Computed values

LiAgSe in P4/nmm, -1% biaxial strain in the (001) plane by DFT (PBEsol) (remark: doubtful: the k-mesh, or the interpolation on it, may be too coarse) => mean atomic volume 17.0 Å³/atom
AlCoMnTa in F-43m, -0.75% uniaxial strain along [110] by MACE-MPA-0 (machine-learned potential) => mean atomic volume 13.1 Å³/atom
ThB6 in Pm-3m, -1.6% biaxial strain in the (001) plane by DFT (PBEsol) => mean atomic volume 9.5 Å³/atom [measured: unstrained ThB6 (Pm-3m): volume = 9.94 Å³/atom (diffraction)]
Mn2Bi2O3Se2 in I4/mmm by DFT (PBE) (remark: not the ground state) => mean atomic volume 17.4 Å³/atom
CdAgLi2 in F-43m by PBEsol+D3(BJ) => mean atomic volume 15.8 Å³/atom
HfZrC2 in P4/mmm, -3% uniaxial strain along [100] by DFT (PBE) => mean atomic volume 12.6 Å³/atom
SnZrCa2O6 in Fm-3m by MACE-MPA-0 (machine-learned potential) => mean atomic volume 13.9 Å³/atom
TlAgS2 in I-4m2 by SevenNet-l3i5 (machine-learned potential) (remark: doubtful: it relaxed to a cell whose proportions differ from the given one's by over 8%) => mean atomic volume 23.1 Å³/atom
hexagonal HgO, +1.5% uniaxial strain along [1-100] by PBE+D3 => mean atomic volume 16.1 Å³/atom [measured: unstrained HgO (Imm2): volume = 16.13 Å³/atom (diffraction)]
Co21B6Sb2 in Fm-3m by DFT (PBE) => mean atomic volume 10.1 Å³/atom [measured: volume = 10.25 Å³/atom (diffraction)]
InGaAl2O6 in Cm, +1% uniaxial strain along [100] by MACE-MPA-0 (machine-learned potential) => mean atomic volume 11.6 Å³/atom
In4Te2SeS in P3m1, P3m1 order with 0% unlike pairs by PET-MAD-S 1.6+D3(BJ) (machine-learned potential) => mean atomic volume 31.5 Å³/atom